Task: estimate the G0W0@PBE result for tetragonal Sm2Ti2O5S2 (I4/mmm, No. 139) (on the r2SCAN structure) (remark: 4f levels left out).
Answer: computed band gap 2.37 eV
As measured, it has a band gap of 2.13 eV.